| formula | symmetry | case | method | remark | result | observed |
|---|---|---|---|---|---|---|
| ordered Sn₀.₂Si₀.₈C | I4̄m2 | - | GFN1-xTB (tight binding) | - | CBM effective mass 0.44 m0 | - |
| In2AlSb3 | Imm2 | - | r²SCAN | - | cell volume per atom 33 Å3/atom | - |
| B2 TiCo | Pm3̄m | - | PBE | - | cell volume per atom 13 Å3/atom | - |
| Pb₂HfRuO₆ | P4/mmm | - | PBE | - | lattice parameter along the a axis 4.084 Å; lattice parameter c 8.153 Å; volumetric mass density 9.647 g/cc; ⟨d_NN⟩ 2.182 Å; minimum first-shell coordination distance d_min of Ru 1.982 Å; d_max from Ru to its first coordination shell 2.042 Å | - |
| rock-salt CdTe | Fm-3m | - | PBE | - | volumetric mass density 6.930 g/cc; ⟨d_NN⟩ 3.064 Å; lattice parameter along the a axis 6.127 Å; shortest Cd nearest-neighbor distance 3.064 Å | CdTe (F-43m): density 5.85 g/cm³ (polycrystal, hot-pressed) |
| NbTe2 | - | sheet | PBEsol | - | work function φ 5.0 eV | - |
| InB3N3P | P3m1 | - | SevenNet-l3i5 (machine-learned potential) | doubtful: it includes the strain energy of another functional's geometry | E_f 0.4 eV per atom | - |
| Pb₃C₂Ge | Imm2 | - | PET-OMat-S (machine-learned potential) | - | lowest zone-centre optic mode frequency (negative when imaginary) 46.68 cm⁻¹ | - |
| PbGe₇ | Amm2 | - | PBE | - | lowest zone-centre optic mode frequency (negative when imaginary) 33.09 cm⁻¹ | - |
| Co2Ge | Pnma | -1% biaxial strain in the (010) plane | PET-OMat-S (machine-learned potential) | - | cell volume per atom 11 Å3/atom | - |
| ordered InSbS₁.₅Te₁.₅ | Cm | - | PET-OMat-S (machine-learned potential) | without LO-TO splitting | maximum zone-center phonon frequency (no LO-TO splitting) 251 cm⁻¹ | - |
| C16 Zr₂Ni | - | +3% biaxial strain in the (001) plane | EAM (force field) | - | cell volume per atom 18 Å3/atom | unstrained Zr2Ni (I4/mcm): volume 18.32 Å³/atom (diffraction) |